Ga2TeS [P63mc] (+2.4% biaxial strain in the (0001) plane) was studied in DFT (LDA), where its computed band gap E<sub>g</sub> equals 0.48 eV.
Within PET-OMat-S (machine-learned potential), tetragonal Sn<sub>2</sub>AgZnSr [I-4m2, #119] (remark: without LO-TO splitting) is found to have a top zone-centre optical mode of 166 cm-1.
Within r²SCAN+D3(BJ)-ATM, ZnCdH2O2F2 [Pm] is found to have a hole effective mass (harmonic mean over directions) of 1.630 m_e.
hexagonal boron monoselenide (BSe) [P6<sub>3</sub>/mmc, #194] was studied in RPA@r²SCAN, where its energy relative to the R-3m phase equals 1283 meV/atom.
Within SevenNet-0 (machine-learned potential), hexagonal Mg<sub>3</sub>BaS<sub>4</sub> [P6<sub>3</sub>/mmc, #194] is found to have a formation energy from the elements of -1.47 eV/atom.
hexagonal SnLu<sub>4</sub>C<sub>2</sub>Sb [P-6m2, #187] was studied in hybrid DFT (HSE06), where its atomic volume equals 20.6 Å3/atom.
gray arsenic [R-3m, #166] (uniaxially strained by -2% along [11-20]) was studied in r²SCAN+rVV10, where its atomic volume equals 21.9 Å3/atom. As measured, unstrained As (R-3m) has a volume of 21.33 Å³/atom (78 K, diffraction).
Within DFT (r2SCAN), Ge3SeTe2 [P3m1] is found to have a softest optical mode frequency at q = 0 (negative if unstable) of 47.18 cm-1.
rhombohedral SnAs<sub>2</sub>Se<sub>2</sub>Te<sub>2</sub> [R3m, #160] (keeping the SnSb<sub>2</sub>Se<sub>2</sub>Te<sub>2</sub> lattice) was studied in r²SCAN+rVV10, where its softest optical mode frequency at q = 0 (negative if unstable) equals -99.23 cm-1.
Within optPBE-vdW, tetragonal zinc tin antimonide (ZnSnSb<sub>2</sub>) [I-42d, #122] ((001) in-plane biaxial strain of +1.2%) (remark: without LO-TO splitting) is found to have a top zone-centre optical mode of 182 cm-1.
Within r²SCAN+D3(BJ), monoclinic HfBaAs<sub>2</sub>O<sub>8</sub> [C2/m, #12] is found to have a mean high-frequency relative permittivity of 3.041 and an orientationally averaged refractive index in the long-wavelength limit of 1.744.
ZrNb2WP4 [Pmm2] was studied in DFT (r2SCAN), where its formation energy from the elements equals -0.98 eV/atom.
Within BLYP, hexagonal PdBaO<sub>3</sub> [P6<sub>3</sub>mc, #186] (uniaxially strained by -2.4% along [11-20]) is found to have a computed band gap E<sub>g</sub> of 1.41 eV.
Within rSCAN, hexagonal MoMgN<sub>2</sub> [P6<sub>3</sub>/mmc, #194] (-4.5% equibiaxial strain in (10-10), other strain components zero) is found to have an energy difference ΔE with respect to the unstrained lattice of 91.42 meV/atom and a mean in-plane normal stress in the tension-positive convention of -37.53 GPa.
Within DFT (r2SCAN), tetragonal Pd<sub>5</sub>FeV<sub>2</sub> [I4/mmm, #139] (remark: doubtful) is found to have a Hill shear modulus of 72.60 GPa, a Hill-averaged Young's modulus of 190.7 GPa, an elastic stiffness constant C<sub>11</sub> of 218.7 GPa, an elastic stiffness constant C<sub>12</sub> of 145.1 GPa, an elastic stiffness constant C<sub>13</sub> of 137.6 GPa and an elastic stiffness constant C<sub>33</sub> of 258.8 GPa.
Cs3KAuI2Cl [Pm] was studied in AK13 (remark: doubtful), where its electron effective mass equals 1.34 m_e.
trigonal Al<sub>2</sub>ZrBa<sub>3</sub>O<sub>9</sub> [P-3m1, #164] was studied in optB88-vdW, where its density of states within about 0.4 eV of the Fermi energy equals 0.731 states/eV per atom.
Within DFT (PBEsol), tetragonal Ti<sub>2</sub>Ba<sub>3</sub>S<sub>6</sub> [I4/mmm, #139] is found to have a density of states within about 0.4 eV of the Fermi energy of 0.622 states/eV per atom, a spin polarization around the Fermi energy of 8.29 % and a highest spin magnetic moment among all atomic sites of 0.097 μB.
rhombohedral MgZn [R-3m, #166] was studied in DFT (r2SCAN) (remark: doubtful), where its average band velocity magnitude at E<sub>F</sub> equals 9.133 10⁵ m/s.
Within DFT (PBEsol), Ag3BiSe4 [I-42m] is found to have a formation energy from the elements of -0.03 eV/atom.
Within DFT (r2SCAN), rhombohedral Al<sub>3</sub>In<sub>2</sub>As<sub>4</sub>Sb [R3m, #160] is found to have a ρ<sub>calc</sub> of 4.612 g cm⁻³, a ⟨d<sub>NN</sub>⟩ of 2.534 Å, a lattice parameter along the a axis of 4.205 Å, a unit-cell edge length c of 51.62 Å and a mean As-site bond distance (CN = 4) of 2.566 Å.
rhombohedral Ga<sub>2</sub>PSb [R3m, #160] was studied in DFT (PBEsol), where its atomic volume equals 24.2 Å3/atom.
Within hybrid DFT (HSE06), tetragonal AgScY [I4mm, #107] is found to have a formation energy from the elements of -0.16 eV/atom.
monoclinic ReBi<sub>2</sub>CuO<sub>6</sub> [C2/m, #12] was studied in DFT (r2SCAN), where its softest optical mode frequency at q = 0 (negative if unstable) equals -67.41 cm-1.
triclinic ScY<sub>3</sub>S<sub>8</sub> [P1, #1] was studied in DFT (r2SCAN), where its ε(0) equals 12.1.
Within hybrid DFT (HSE06), tetragonal Cu<sub>3</sub>ZrS<sub>4</sub> [I-42m, #121] is found to have a computed band gap E<sub>g</sub> of 0.00 eV.
Within DFT (PBEsol), Hf2AlGe2 [C2/m] is found to have an atomic volume of 17.4 Å3/atom.
tetragonal Sr<sub>3</sub>STe<sub>2</sub> [I4/mmm, #139] was studied in hybrid DFT (HSE06), where its formation energy from the elements equals -2.01 eV/atom.
Within PBEsol+DMFT, rhombohedral Al<sub>3</sub>FeZrY [R3m, #160] is found to have a largest screened d-shell local moment in the paramagnetic phase of 1.398 μB, a maximum instantaneous local moment of a d shell of 2.164 μB and an effective mass enhancement of 1.796.
orthorhombic Al<sub>2</sub>Ga<sub>2</sub>N<sub>3</sub>Sb [Cmm2, #35] was studied in DFT (LDA), where its atomic volume equals 14.2 Å3/atom.
Within hybrid DFT (HSE06), MgScZr2N [P4/mmm] is found to have an atomic volume of 18.1 Å3/atom.
Within HISS, Sr2NbO4 [I4/mmm] (at 10 GPa) (remark: without LO-TO splitting) is found to have a top zone-centre optical mode of 720 cm-1.